Computed values

K3La3S3Te2Se (space group Cm, no. 8) | SCAN0 | calculated energy band gap 3.5 eV
Mg3Zn2S3Se2 (space group R3m) | DFT (PBEsol) | volume 23 Å^3/atom
ordered Mg0.75Zn0.25O (space group R-3m, no. 166), uniaxial strain ε = +1.6% along [1-100] | HSE06 hybrid DFT | calculated energy band gap 5.1 eV
Sc2Te3 (space group C2/c, no. 15), at a pressure of 4 GPa | HSE06 hybrid DFT | volume 28 Å^3/atom [lab value: Sc2Te3 (Fddd) at ambient pressure: volume 29.41 Å³/atom (298 K, diffraction)]
AgCNS (space group R3m, no. 160) | HLE17 | calculated E_g^dir 4.130 eV
ScTaO4 (space group Cmmm, no. 65) | r2SCAN meta-GGA (remark: without LO-TO splitting) | highest Γ-point phonon frequency 826 cm-1
NbRuCu (space group I4mm) | DFT (PBEsol) | enthalpy of formation -0.1 eV per atom
CdMg4SSe4 (space group I-4m2) | PET-OMAD-S (machine-learned potential) | minimum optical phonon frequency ω_min at the Γ point (imaginary modes negative) 35.46 cm-1
Ca2Ge4AsP3 (space group Pm, no. 6), [010], [001] shear strain component = +4.5% | HSE06 hybrid DFT | density of states within about 0.2 eV of the Fermi energy 0.050 states/eV per atom
MgLaRhGe2 (space group I-4m2, no. 119) | DFT (PBEsol) | second-order elastic constant C33 177.3 GPa | second-order elastic constant C44 68.52 GPa | isotropically averaged Drude plasma energy 3.268 eV | bare in-plane plasma frequency ω_p,ab 3.274 eV | directionally averaged resistivity–mean free path product 21.72 10⁻¹⁶ Ω m² | resistivity–mean free path product in the basal plane 22.56 10⁻¹⁶ Ω m²
Ti2TaB6 (space group P6/mmm, no. 191) | optB88-vdW (remark: doubtful: it includes the strain energy of another functional's geometry) | enthalpy of formation -1.0 eV per atom
Si3C (space group Imm2, no. 44), in the Ge3C lattice | r2SCAN meta-GGA | calculated energy band gap 0.0 eV
alpha-ZnP2 (space group P43212) | DD-r2SCANH | calculated E_g^dir 2.359 eV [lab value: smallest direct gap 2.46 eV (at an unstated temperature)]
Cu2ZnSiS2Te2 (space group C2, no. 5), (001)-plane biaxial strain: +0.75% | DFT (PBEsol) | calculated E_g^dir 0.693 eV
BaNiZn (space group P-6m2, no. 187) | SG4 | volume 24 Å^3/atom
Y3TaSe7 (space group Cmcm, no. 63) | BEEF-vdW | volume 27 Å^3/atom
Zr3V2Zn (space group P4/mmm), on the lattice of Zr3Ti2Zn | DFT (PBEsol) | density of states within about 0.2 eV of the Fermi energy 1.522 states/eV per atom
ordered Rb0.5K1.5Se (space group P-4m2, no. 115) | DFT (PBEsol) | Debye temperature Θ_D from the average sound velocity 173.2 K
Al4PAs2Sb (space group P-42m), -1.2% uniaxial strain along [110] | DFT (PBEsol) | minimum optical phonon frequency ω_min at the Γ point (imaginary modes negative) 78.40 cm-1 | average κ_L at 300 K 32.87 W/m·K | κ_lat ⊥ c at 300 K 32.34 W/m·K | lattice contribution to the c-axis thermal conductivity at 300 K 33.94 W/m·K | orientation-averaged phonon thermal conductivity at 300 K for isotopically pure material 33.40 W/m·K
RbCsMgBrCl3 (space group I4mm, no. 107), +3% (001) biaxial strain, out-of-plane dimension fixed | PET-OMAD-S (machine-learned potential) | energy difference ΔE with respect to the unstrained lattice 7.945 meV atom⁻¹ | average in-plane normal stress (+ tensile, − compressive) 1.269 GPa
InAl3P2As2 (space group R3m), at 2 GPa | PET-OMat-S+D3(BJ) (machine-learned potential) | volume 22 Å^3/atom
W3SSe5 (space group P3m1, no. 156) | GFN1-xTB (tight binding) | second-order elastic constant C33 74.00 GPa | second-order elastic constant C44 24.70 GPa | Poisson's ratio ν_H in the Hill approximation 0.231
Ba2AlInO5 (space group Fmm2, no. 42) | r2SCAN+D3(BJ) | enthalpy of formation -2.7 eV per atom
Sn2PbSi (space group I-42d) | MS2 | density of states within about 0.4 eV of the Fermi energy 0.090 states/eV per atom
ordered Ga0.25Al0.75As (space group P-43m, no. 215), (001)-plane biaxial strain: +1.5% | HSE06 hybrid DFT | calculated energy band gap 1.8 eV [lab value: unstrained Ga0.25Al0.75As (alloy, F-43m): band gap 2.0 eV (300 K, indirect, Schottky barrier photoresponse)]
B8 AlP | HSE06 hybrid DFT | minimum optical phonon frequency ω_min at the Γ point (imaginary modes negative) 182.5 cm-1
RbPbIrH6 (space group F-43m, no. 216) | DFT-LDA | hole effective mass (harmonic mean over directions) 0.953 m_0
Ca2CdZnSe2S2 (space group C2, no. 5) | vdW-DF | electron effective mass 0.23 m_0
MoRu (space group P-6m2, no. 187) | optPBE-vdW | volume 15 Å^3/atom
Ti8CN (space group Fm-3m) | HSE06 hybrid DFT | calculated energy band gap 0.0 eV
ordered Sc2Se2.5S0.5 (space group Pm, no. 6) | TPSS | calculated energy band gap 1.1 eV
CaY2Ag2Au (space group I4mm) | DFT (PBEsol) | calculated energy band gap 0.0 eV